Simulation summary

Within DFT-PBEsol, SrAg2Al [Cmcm, no. 63] is found to have a density of states N(E) averaged over approximately EF ± 0.4 eV of 0.514 states/eV per atom. Sc4InGaS2 [P-3m1] (2 + 2 superlattice) was studied in DFT-PBEsol, where its density of states N(E) averaged over approximately EF ± 0.4 eV equals 0.539 states/eV per atom. Within DFT-PBEsol, TaMnO2F4 [P4/mmm, no. 123] (SL with (m, n) = (1, 1)) is found to have a density of states N(E) averaged over approximately EF ± 0.4 eV of 0.126 states/eV per atom, a spin polarization around the Fermi energy of 44.89 % and a highest spin moment of any atom of 3.475 μ_B. LiCoIrSi [R-3m] (2 + 2 superlattice) was studied in LDA (VWN), where its density of states N(E) averaged over approximately EF ± 0.4 eV equals 0.571 states/eV per atom. Pt3Mg2In [P4/mmm, no. 123] was studied in rMS-RPBEl, where its density of states N(E) averaged over approximately EF ± 0.4 eV equals 0.282 states/eV per atom. Within LAK, Ti2Pd2SiGe [P21/m] (2 + 2 superlattice) (remark: doubtful: the average over energy may be far from the value at the Fermi level itself, and can even change the other way) is found to have a density of states N(E) averaged over approximately EF ± 0.4 eV of 0.386 states/eV per atom. Within DFT-PBEsol, ordered FeCo2Al0.5Ga0.5 [P4/nmm, no. 129] (SL with (m, n) = (2, 2)) is found to have a density of states N(E) averaged over approximately EF ± 0.4 eV of 0.504 states/eV per atom, a spin polarization around the Fermi energy of -13.29 % and a highest spin moment of any atom of 2.724 μ_B. Within DFT-PBEsol, ordered HfNbCSe0.5S0.5 [P3m1, no. 156] (SL with (m, n) = (2, 2)) is found to have a density of states N(E) averaged over approximately EF ± 0.4 eV of 0.352 states/eV per atom. PdPt2NiGe2 [P3m1, no. 156] was studied in DFT-PBEsol, where its density of states N(E) averaged over approximately EF ± 0.4 eV equals 0.366 states/eV per atom. Within DFT-r2SCAN, MnP-type PdGe is found to have a density of states N(E) averaged over approximately EF ± 0.4 eV of 0.259 states/eV per atom. Ba2Ca2Mg3Cd [Cmm2] (2 + 2 superlattice) was studied in DFT-r2SCAN, where its density of states N(E) averaged over approximately EF ± 0.4 eV equals 0.847 states/eV per atom. GdYIn2Al4 [P4/mmm] (1 + 1 superlattice) was studied in optB88-vdW+U, where its density of states N(E) averaged over approximately EF ± 0.4 eV equals 0.374 states/eV per atom, its spin polarization around the Fermi energy equals -3.81 % and its highest spin moment of any atom equals 6.920 μ_B. Within r2SCAN-L, HfTiNi3CuGa2 [P3m1, no. 156] (SL with (m, n) = (1, 1)) is found to have a density of states N(E) averaged over approximately EF ± 0.4 eV of 0.547 states/eV per atom. MgLa2CN [Cmmm, no. 65] (SL with (m, n) = (1, 1)) was studied in DFT-r2SCAN, where its density of states N(E) averaged over approximately EF ± 0.4 eV equals 0.440 states/eV per atom. Sr2FeRuO6 [Fm-3m, no. 225] was studied in DFT-PBEsol, where its density of states N(E) averaged over approximately EF ± 0.4 eV equals 0.494 states/eV per atom, its spin polarization around the Fermi energy equals 32.07 % and its highest spin moment of any atom equals 3.028 μ_B. Sr2Au [Fm-3m] was studied in DFT-PBEsol, where its density of states N(E) averaged over approximately EF ± 0.4 eV equals 0.937 states/eV per atom. ordered Co2PtAl1.5Ga1.5 [Pmmm, no. 47] (SL with (m, n) = (1, 1)) was studied in r2SCAN-L, where its density of states N(E) averaged over approximately EF ± 0.4 eV equals 0.399 states/eV per atom. Th2CuAgP2O2 [P-4m2, no. 115] was studied in OFR2, where its density of states N(E) averaged over approximately EF ± 0.4 eV equals 0.038 states/eV per atom. Within GAM, ordered Nb2Te2Se0.5S0.5 [P2/m, no. 10] (SL with (m, n) = (2, 2)) is found to have a density of states N(E) averaged over approximately EF ± 0.4 eV of 0.401 states/eV per atom. Hg4SrAs2 [R-3m, no. 166] was studied in DFT (LDA), where its density of states N(E) averaged over approximately EF ± 0.4 eV equals 0.351 states/eV per atom. Within DFT-PBEsol, Ti2CrWMn2 [P4mm, no. 99] (SL with (m, n) = (1, 1)) is found to have a density of states N(E) averaged over approximately EF ± 0.4 eV of 0.593 states/eV per atom. Within vdW-DF2, CuAuAgIn [Pmm2, no. 25] (SL with (m, n) = (1, 1)) is found to have a density of states N(E) averaged over approximately EF ± 0.4 eV of 0.305 states/eV per atom. NbCo2 [Fd-3m, no. 227] was studied in DFT-r2SCAN, where its density of states N(E) averaged over approximately EF ± 0.4 eV equals 1.397 states/eV per atom. Within DFT-PBEsol, NiGe2 [Fm-3m] is found to have a density of states N(E) averaged over approximately EF ± 0.4 eV of 0.371 states/eV per atom, a GH of 35.02 GPa, a modulus of elasticity (Hill average) of 96.04 GPa, a C11 of 168.0 GPa, a C12 of 102.3 GPa and a C44 of 36.57 GPa. Within LDA (VWN), ZrPtCuIn [P4_2/mmc, no. 131] is found to have a density of states N(E) averaged over approximately EF ± 0.4 eV of 0.433 states/eV per atom. Zr2Ti2IrCu [Pmm2, no. 25] (SL with (m, n) = (2, 2)) was studied in HISS, where its density of states N(E) averaged over approximately EF ± 0.4 eV equals 0.494 states/eV per atom. Measurements on TaSi2 (P6422) find a shear modulus of 151 GPa (295 K, resonant ultrasound spectroscopy), a Young's modulus of 359 GPa (295 K, resonant ultrasound spectroscopy) and a Poisson's ratio of 0.19 (295 K, resonant ultrasound spectroscopy). Within DFT-r2SCAN, TaSi2 [Fddd, no. 70] is found to have a density of states N(E) averaged over approximately EF ± 0.4 eV of 0.253 states/eV per atom, a GH of 130.1 GPa, a modulus of elasticity (Hill average) of 313.0 GPa, a ν (Hill average) of 0.203, a longitudinal wave speed cL in a polycrystal of 6.222 km/s and an aggregate shear-wave velocity VS of 3.798 km/s. Within DFT (LDA), ordered Ba0.25Sr0.75InP [I4mm, no. 107] is found to have a density of states N(E) averaged over approximately EF ± 0.4 eV of 0.287 states/eV per atom. ordered HfSnSSe2.5Te0.5 [P3m1, no. 156] (SL with (m, n) = (4, 4)) was studied in DFT (LDA), where its density of states N(E) averaged over approximately EF ± 0.4 eV equals 0.159 states/eV per atom. MoMnCoGa [F-43m] was studied in DFT-PBEsol, where its density of states N(E) averaged over approximately EF ± 0.4 eV equals 0.846 states/eV per atom, its spin polarization around the Fermi energy equals 37.59 % and its highest spin moment of any atom equals 0.764 μ_B. Within DFT-PBEsol, La2MgPb [Fm-3m, no. 225] (remark: doubtful: the average over energy may be far from the value at the Fermi level itself, and can even change the other way) is found to have a density of states N(E) averaged over approximately EF ± 0.4 eV of 0.902 states/eV per atom. V3Al [Pm-3n, no. 223] was studied in r2SCAN-L, where its density of states N(E) averaged over approximately EF ± 0.4 eV equals 1.475 states/eV per atom.